{"formula": "hexagonal Ca₂ZnO₃", "sg": "P6̄m2, no. 187", "xc": "optB86b-vdW", "volume per atom [Å3/atom]": 14.9}
{"formula": "tetragonal NbWO₅", "sg": "I4mm, no. 107", "xc": "SevenNet-l3i5 (machine-learned potential)", "volume per atom [Å3/atom]": 19.3}
{"formula": "trigonal In₆PAs₃Sb₂", "sg": "P3m1, no. 156", "xc": "MACE-MPA-0 (machine-learned potential)", "volume per atom [Å3/atom]": 24.8}
{"formula": "hexagonal TiMoSi", "sg": "P6̄2m, no. 189", "xc": "SevenNet-0 (machine-learned potential)", "volume per atom [Å3/atom]": 15.2}
{"formula": "monoclinic CuGaW₂O₈", "sg": "P2, no. 3", "case": "biaxially strained by -1.5% in the (001) plane", "xc": "MACE-MPA-0 (machine-learned potential)", "volume per atom [Å3/atom]": 11.2}
{"formula": "tetragonal InGaN₂", "sg": "P4̄m2, no. 115", "case": "biaxially strained by -1% in the (001) plane", "xc": "GFN1-xTB (tight binding)", "volume per atom [Å3/atom]": 14.7}
{"formula": "trigonal TiSnSe₄", "sg": "P3m1, no. 156", "case": "P3m1 atomic arrangement with 0% mixed pairs", "xc": "rVV10", "volume per atom [Å3/atom]": 25.2}
{"formula": "Hf2InC MAX phase", "sg": "P63/mmc", "xc": "DFT-PBE", "volume per atom [Å3/atom]": 17.8}
{"formula": "MnO", "sg": "C2/m", "xc": "DFT (LDA)", "volume per atom [Å3/atom]": 9.3, "experiment": "MnO (Fm-3m): volume = 10.99 Å³/atom (diffraction)"}
{"formula": "orthorhombic SrLa₃VO₈", "sg": "Cmcm, no. 63", "xc": "PBE+U", "volume per atom [Å3/atom]": 16.6}
{"formula": "orthorhombic tridymite (SiO₂)", "sg": "C222₁, no. 20", "xc": "BKS (force field)", "volume per atom [Å3/atom]": 14.8, "experiment": "volume = 15.08 Å³/atom (diffraction)"}
{"formula": "Nb2AsP", "sg": "Imm2", "case": "-0.5% uniaxial strain along [100]", "xc": "MACE-MPA-0 (machine-learned potential)", "volume per atom [Å3/atom]": 16.5}
{"formula": "SnSi7", "sg": "P-43m", "case": "+1% biaxial strain in the (001) plane", "xc": "DFT-PBE", "volume per atom [Å3/atom]": 22.4}
{"formula": "h-BN", "case": "+2% uniaxial deformation along [112̄0]", "xc": "DFT (LDA)", "volume per atom [Å3/atom]": 8.9, "experiment": "unstrained BN (P63/mmc): volume = 9.04 Å³/atom (diffraction)"}
{"formula": "cubic Na₂MoO₄", "sg": "Fd3̄m, no. 227", "xc": "PET-OMAD-S (machine-learned potential)", "volume per atom [Å3/atom]": 13.5, "experiment": "volume = 13.50 Å³/atom (298 K, diffraction)"}
{"formula": "CsKCl2", "sg": "Cmcm", "xc": "revPBE+D3(BJ)", "volume per atom [Å3/atom]": 37.2}
{"formula": "InAlO3", "sg": "Cm", "xc": "MACE-MPA-0 (machine-learned potential)", "volume per atom [Å3/atom]": 11.7}
{"formula": "MnFe3B4", "sg": "Pm", "case": "+1% biaxial strain in the (001) plane", "xc": "DFT-PBEsol", "volume per atom [Å3/atom]": 8.0}
{"formula": "monoclinic Au₃CuSn₄", "sg": "P2/m, no. 10", "case": "-2% uniaxial deformation along [001]", "xc": "PET-MAD-S 1.6 (machine-learned potential)", "volume per atom [Å3/atom]": 21.8}
{"formula": "TaW", "sg": "Cmmm", "xc": "DFT-PBE", "volume per atom [Å3/atom]": 17.0}
{"formula": "TiGe2TaO6", "sg": "Fm-3m", "xc": "SevenNet-l3i5 (machine-learned potential)", "volume per atom [Å3/atom]": 12.4}
{"formula": "hexagonal Sc₂GaAlO₆", "sg": "P6̄m2, no. 187", "case": "biaxially strained by -3.6% in the (0001) plane", "xc": "PW91", "volume per atom [Å3/atom]": 10.5}
{"formula": "hexagonal LaPbP", "sg": "P6̄m2, no. 187", "xc": "DFT-PBE", "volume per atom [Å3/atom]": 27.5}
{"formula": "Fe2Co3Ni3", "sg": "P-4m2", "case": "-0.8% biaxial strain in the (001) plane", "xc": "DFT-PBEsol", "volume per atom [Å3/atom]": 10.5}